DFT results

HSE06+D3(BJ) gives CuC4N2H4Cl2 [C2/m] a magnetic moment of 0.08 μB per atom.
HSE06 predicts that orthorhombic Pd<sub>4</sub>SiGe<sub>3</sub> [#25] has a theoretical band gap of 0.00 eV.
PET-OMAD-S (machine-learned potential) predicts that monoclinic Si<sub>3</sub>Se<sub>4</sub> [#12] has a formation energy of -0.15 eV per atom.
TPSSh gives rhombohedral Bi<sub>2</sub>ScAlO<sub>6</sub> [#148] a theoretical smallest direct gap of 3.472 eV.
r2SCAN predicts that SnHgCu<sub>2</sub>Te<sub>4</sub> [No. 121] (under biaxial strain of +1.5% in the (001) plane) has a volume of 30.6 Å³ per atom.
HSE06 predicts that PdAuAgIn2 [P3m1] has a formation energy of -0.28 eV per atom.
PBEsol gives trigonal CaMg<sub>2</sub>Sb<sub>2</sub> [#164] (under 6 GPa) a lattice constant a of 4.494 Å, a lattice constant c of 7.117 Å, a density of 4.431 g/cm³, a mean distance to the nearest neighbour of 2.826 Å, a shortest distance from Mg to its first shell of neighbours of 2.760 Å and a longest distance from Mg to its first shell of neighbours of 2.827 Å. Experimentally, CaMg2Sb2 (Al2CaSi2 type, P-3m1) at ambient pressure has a density of 3.95 g/cm³ (direct density measurement). Experimentally, CaMg2Sb2 (P-3m1) at ambient pressure has a = 4.649, c = 7.561 Å (polycrystal, powder X-ray diffraction).
PBEsol predicts that Al5As2Sb3 [I-4m2] has a bulk modulus of 60 GPa.
LDA predicts that AgAlCOCl4 [P-1] has a formation energy of -1.12 eV per atom.
r2SCAN gives Pd8NiPt [Cmmm] (remark: doubtful) a volume of 14.6 Å³ per atom.
r2SCAN+D3(BJ)-ATM gives tetragonal RbKNa<sub>2</sub>S<sub>2</sub> [#99] a mean electronic relative permittivity of 3.284, a long-wavelength refractive index (mean over directions) of 1.812 and a birefringence (extraordinary less ordinary index) of 0.007.
CHGNet 0.3.0+D3(BJ) (machine-learned potential) predicts that tetragonal Cs<sub>2</sub>KMoBrF<sub>5</sub> [#107] (under biaxial strain of +1.5% in the (001) plane) (remark: without LO-TO splitting) has a highest zone-center phonon of 472 cm⁻¹.